Computed values

We ran PBE+U on the calcium samarium chromium oxide CaSmCrO₄ (space group #36) and found that its lattice constant a is 5.391 Å, its lattice constant b is 11.79 Å and its lattice constant c is 5.618 Å. When Cs₂SnGeI₆ (space group #160) (uniaxial strain ∥ [112̄0]: -1%) is calculated with PBEsol, the lattice constant a is 8.454 Å, the lattice constant c is 41.75 Å, the density is 4.727 g/cm³, the mean distance to the nearest neighbour is 3.194 Å, the shortest distance from Sn to its first shell of neighbours is 3.030 Å and the longest distance from Sn to its first shell of neighbours is 3.083 Å. When C26H12Br4FeO2S12 (space group C2/c) is calculated with r²SCAN+D3(BJ), the lattice constant a is 39.48 Å, the lattice constant b is 6.905 Å, the lattice constant c is 13.03 Å, the density is 2.162 g/cm³, the mean distance to the nearest neighbour is 1.402 Å and the β of the conventional cell is 105.0 °. In experiments on it, a = 39.69, b = 7.01, c = 13.14 Å (296.1 K, X-ray diffraction, on the paper's own axes). When the titanium cobalt nickel silicide TiCo₂NiSi₅ (space group #156) is calculated with r2SCAN, the lattice constant a is 3.815 Å, the lattice constant c is 9.406 Å, the density is 5.109 g/cm³, the mean distance to the nearest neighbour is 2.310 Å, the shortest distance from Ni to its first shell of neighbours is 2.322 Å and the longest distance from Ni to its first shell of neighbours is 2.496 Å. When WCo2Pt (space group I-4m2) (spins alternating (001) planes) is calculated with PBEsol, the lattice constant a is 3.654 Å, the lattice constant c is 7.554 Å, the density is 16.36 g/cm³ and the mean distance to the nearest neighbour is 2.584 Å. When intermetallic MgGa (space group #12) (uniaxial strain ∥ [001]: +0.8%) is calculated with r2SCAN (remark: doubtful: the cells may differ in a second way, such as a distortion that only some of them made, so their differences needn't come from the stated change), the lattice constant a is 10.47 Å, the lattice constant b is 3.093 Å, the density is 4.141 g/cm³, the mean distance to the nearest neighbour is 2.848 Å, the shortest distance from Mg to its first shell of neighbours is 2.877 Å and the longest distance from Mg to its first shell of neighbours is 3.356 Å. When Co3PtCu4 (space group P2/m) is calculated with r2SCAN, the lattice constant a is 5.284 Å, the lattice constant b is 2.621 Å, the lattice constant c is 6.918 Å, the density is 10.85 g/cm³, the mean distance to the nearest neighbour is 2.492 Å and the β of the conventional cell is 90.86 °. We ran r2SCAN on VNb₃C₂N₂ (space group #156) and found that its lattice constant a is 2.958 Å, its lattice constant c is 11.24 Å, its density is 7.442 g/cm³ and its mean distance to the nearest neighbour is 2.184 Å. When Mo₄ZrSTe₉ (space group #8) is calculated with r²SCAN+rVV10, the lattice constant a is 23.30 Å, the lattice constant b is 3.558 Å, the lattice constant c is 9.488 Å, the density is 7.052 g/cm³, the mean distance to the nearest neighbour is 2.683 Å and the β of the conventional cell is 97.67 °. We ran HSE06 on PtI₂Br (space group #15) ((001) in-plane biaxial strain of -1%) and found that its lattice constant a is 7.213 Å, its lattice constant b is 12.03 Å, its lattice constant c is 13.29 Å, its density is 6.243 g/cm³, its mean distance to the nearest neighbour is 2.539 Å and its shortest distance from I to its first shell of neighbours is 2.610 Å. We ran PBEsol on FePdB2 (space group Imma) (no spin) and found that its lattice constant a is 2.968 Å, its lattice constant b is 3.185 Å, its lattice constant c is 15.03 Å, its density is 8.600 g/cm³ and its mean distance to the nearest neighbour is 1.980 Å. When the cesium iridium sulfide Cs₄IrS₄ (space group #12) is calculated with HSE06 (remark: not the ground state), the lattice constant a is 11.27 Å, the lattice constant b is 8.026 Å, the lattice constant c is 7.430 Å, the density is 4.297 g/cm³, the mean distance to the nearest neighbour is 2.821 Å and the β of the conventional cell is 101.5 °. When BaIrRhO6 (space group P312) (at 4 GPa) is calculated with r2SCAN, the lattice constant a is 5.261 Å, the lattice constant c is 5.367 Å, the density is 6.821 g/cm³, the mean distance to the nearest neighbour is 2.014 Å, the shortest distance from O to its first shell of neighbours is 1.935 Å and the longest distance from O to its first shell of neighbours is 1.952 Å. We ran HSE06 on the cesium lithium zirconium fluoride CsLiZrF₆ (space group #149) and found that its lattice constant a is 5.505 Å, its lattice constant c is 6.515 Å, its density is 3.350 g/cm³ and its mean distance to the nearest neighbour is 2.133 Å. When C₁₀H₂₂MgN₄O₁₆P₄ (space group #2) (under 2 GPa) is calculated with rVV10, the lattice constant a is 7.091 Å, the lattice constant b is 8.489 Å, the lattice constant c is 9.167 Å, the density is 2.027 g/cm³, the mean distance to the nearest neighbour is 1.186 Å and the shortest distance from O to its first shell of neighbours is 0.980 Å. When RbKMgSnTe₄ (space group #23) is calculated with HSE06, the lattice constant a is 7.356 Å, the lattice constant b is 8.859 Å, the lattice constant c is 8.893 Å, the density is 4.458 g/cm³ and the mean distance to the nearest neighbour is 3.003 Å. We ran PBEsol on Zr2TaMn3 (space group P4/mmm) and found that its lattice constant a is 3.096 Å, its lattice constant c is 9.351 Å, its density is 9.787 g/cm³, its mean distance to the nearest neighbour is 2.664 Å, its shortest distance from Zr to its first shell of neighbours is 2.699 Å and its longest distance from Zr to its first shell of neighbours is 2.736 Å. When intermetallic V₅Ir (space group #65) ((100) in-plane biaxial strain of +3%) is calculated with r2SCAN, the lattice constant a is 4.155 Å, the lattice constant b is 12.91 Å, the lattice constant c is 3.047 Å, the density is 9.084 g/cm³, the mean distance to the nearest neighbour is 2.576 Å and the shortest distance from V to its first shell of neighbours is 2.576 Å. When intermetallic AlMn (space group #123) is calculated with PBEsol (remark: not the ground state), the lattice constant a is 2.790 Å, the lattice constant c is 3.193 Å, the density is 5.473 g/cm³, the mean distance to the nearest neighbour is 2.538 Å, the shortest distance from Al to its first shell of neighbours is 2.538 Å and the longest distance from Al to its first shell of neighbours is 2.790 Å. Experiment gives it a = 2.77, c = 3.54 Å (τ, tetragonally distorted CsCl type). Experiment gives AlMn (τ (L1_0), P4/mmm) a density of 5.2 g/cm³. When intermetallic NbPd₂ (space group #71) (uniaxial strain ∥ [100]: +1%) is calculated with r2SCAN, the lattice constant a is 2.860 Å, the lattice constant b is 3.897 Å, the lattice constant c is 8.417 Å, the density is 10.83 g/cm³, the mean distance to the nearest neighbour is 2.792 Å and the shortest distance from Pd to its first shell of neighbours is 2.792 Å. We ran PBEsol on CsUAuTe3 (space group Cmcm) (+1.2% biaxial strain in the (010) plane) and found that its lattice constant a is 4.371 Å, its lattice constant b is 16.70 Å, its lattice constant c is 11.28 Å, its density is 7.673 g/cm³, its mean distance to the nearest neighbour is 2.961 Å and its shortest distance from Au to its first shell of neighbours is 2.728 Å. We ran r2SCAN on intermetallic Ta₈Co₂AlGa (space group #89) ((001) in-plane biaxial strain of -1%) and found that its lattice constant a is 6.176 Å, its lattice constant c is 5.038 Å, its density is 14.36 g/cm³, its mean distance to the nearest neighbour is 2.544 Å, its shortest distance from Ga to its first shell of neighbours is 2.519 Å and its longest distance from Ga to its first shell of neighbours is 2.737 Å. When 1T-Gd₂CCl₂ is calculated with rVV10, the lattice constant a is 3.781 Å, the lattice constant c is 9.188 Å, the density is 5.800 g/cm³ and the mean distance to the nearest neighbour is 2.672 Å. In the lab, it shows a = 3.763, c = 9.459 Å (diffraction). When the barium strontium tungsten oxide Ba₂SrWO₆ (space group #12) ((010) in-plane biaxial strain of +0.75%) is calculated with HSE06, the lattice constant a is 10.51 Å, the lattice constant b is 5.997 Å, the lattice constant c is 6.176 Å, the density is 6.681 g/cm³, the mean distance to the nearest neighbour is 2.134 Å and the shortest distance from O to its first shell of neighbours is 1.928 Å.